First-principles data

compound	symmetry	system	method	remark	average volume per atom [Å³ per atom]	experiment
rhombohedral ordered Ge$_{0.5}$Si$_{2.5}$C	R3m, No. 160	+1% biaxial strain parallel to (0001)	GFN1-xTB (tight binding)	doubtful: it relaxed to a cell whose proportions differ from the given one's by over 8%	16.7	-
orthorhombic AlGaInP$_{3}$	Imm2, No. 44	-1.5% biaxial strain parallel to (001)	DFT (PBE)	-	22.2	-
Sc3AlIn2N6	C2/m	-	DFT (LDA)	-	11.0	-
tetragonal Sn$_{2}$LaKSe$_{6}$	P4/mmm, No. 123	-	PW91	-	30.9	-
tetragonal Sn$_{2}$Ag$_{3}$Ni$_{3}$	P4mm, No. 99	-	DFT (PBEsol)	-	15.2	-
tetragonal ordered Ga$_{0.25}$Al$_{0.75}$P$_{0.5}$Sb$_{0.5}$	P$\bar{4}$m2, No. 115	+3% biaxial strain parallel to (001)	DFT (PBE)	-	25.8	-
tetragonal ZrSiO$_{4}$	P4/nbm, No. 125	-	DFT (PBEsol)	-	9.7	ZrSiO4 (I41/amd): volume = 10.88 Å³/atom (diffraction)
Mo3TlN	Pm-3m	-	PET-OMat-S (machine-learned potential)	-	14.8	-
cubic PbRbI$_{3}$	-	-	DFT (PBEsol)	-	48.9	-
Al2PAs	R3m	+2.25% biaxial strain in the (11-20) plane	GFN1-xTB (tight binding)	-	22.1	-
omega-phase Ti	-	-	spline MEAM (force field)	-	17.2	Ti (P63/mmc): volume = 17.66 Å³/atom (diffraction)
rhombohedral RhRu	R$\bar{3}$m, No. 166	-	MACE-MPA-0 (machine-learned potential)	-	14.1	-
trigonal SnSSe	P$\bar{3}$m1, No. 164	-2.4% biaxial strain parallel to (0001)	vdW-DF-cx	-	24.2	-
rhombohedral Al$_{3}$Co$_{3}$MoTi	R$\bar{3}$m, No. 166	-	DFT (r2SCAN)	-	13.5	-
hexagonal InN	P6$_{3}$/mmc, No. 194	-	TPSS	-	13.2	InN (P63mc): volume = 15.39 Å³/atom (diffraction)
CsCl-type AuMg	-	+3% biaxial strain parallel to (111)	DFT (PBE)	-	18.8	unstrained AuMg (Pm-3m): volume = 17.31 Å³/atom (diffraction)
tetragonal Sb$_{2}$RuCoO$_{6}$	P4mm, No. 99	at a pressure of 2 GPa	rev-vdW-DF2	-	12.3	-
hP12-WB$_{2}$	-	at a pressure of 8 GPa	PET-OMat-S (machine-learned potential)	-	9.0	WB2 (P63/mmc) at ambient pressure: volume = 8.91 Å³/atom (diffraction)
orthorhombic ordered Ge$_{0.75}$Si$_{0.25}$O$_{2}$	Cmmm, No. 65	-	DFT (r2SCAN)	-	8.9	-
tetragonal ZnCd$_{2}$Te$_{3}$	I$\bar{4}$m2, No. 119	-	DFT (PBEsol)	-	32.0	-
tetragonal BaFCl	P4/nmm, No. 129	+0.75% biaxial strain parallel to (001)	MACE-MPA-0+D3(BJ) (machine-learned potential)	-	23.8	unstrained BaFCl (P4/nmm): volume = 23.56 Å³/atom (diffraction)
orthorhombic Sn$_{3}$In$_{5}$Cu$_{3}$Sb	Amm2, No. 38	+1.6% uniaxial strain parallel to [010]	revPBE+D3(BJ)	-	23.4	-
orthorhombic NiPdCoSi$_{6}$	Imm2, No. 44	+0.8% uniaxial strain parallel to [010]	DFT (PBEsol)	-	13.7	-
Sc2GaN3	I4/mmm	-	DFT (PBE)	-	11.1	-